{"compound": "Au1 Rb1", "space_group": "Pm-3m", "system": "+0.75% biaxial strain in the (001) plane", "measured": "unstrained Au1 Rb1 (Pm-3m): volume 34.41 Å³/atom (293 K, diffraction)", "method": "PET-OMat-S (machine-learned potential)", "volume [Å³ per atom]": 37}